Calculated properties

NiSnP [F-43m]
functional: PBEsol
volume: 16.9 Å³/atom

MoPd3Zn2 [P4/mmm]
functional: MACE-MPA-0 (machine-learned potential)
volume: 14.6 Å³/atom

PdTiZr [P4/mmm, tetragonal]
functional: r2SCAN+SOC
volume: 18.0 Å³/atom

sphalerite SeZn, +3% uniaxial strain along [001]
functional: PET-OMat-S (machine-learned potential)
volume: 23.8 Å³/atom
observed: unstrained SeZn (F-43m): volume 22.76 Å³/atom (diffraction)

ClISe [P1, triclinic]
functional: HSE06+D3(BJ)
volume: 34.0 Å³/atom

BiGe₂InTe₅ [Cm, monoclinic]
functional: r2SCAN
volume: 33.1 Å³/atom

ordered InSbS₁.₅Se₁.₅ [R3m, rhombohedral], +2% biaxial strain in the (0001) plane
functional: r2SCAN+D3(BJ)
volume: 25.3 Å³/atom

Cu₄Pt [I4/m, tetragonal]
functional: BEEF-vdW
volume: 13.1 Å³/atom

Sr4SeTe2S [Cmmm]
functional: PBEsol
volume: 32.4 Å³/atom

HfSi [Cmcm, orthorhombic]
functional: SOGGA
volume: 16.5 Å³/atom
observed: HfSi (Pnma): volume 16.97 Å³/atom (diffraction)

MgZn6Se5Te2 [R3m]
functional: MACE-MPA-0 (machine-learned potential)
volume: 26.0 Å³/atom

ordered Sr₀.₅Ca₀.₅Cl [R-3m, rhombohedral]
functional: LDA
volume: 33.4 Å³/atom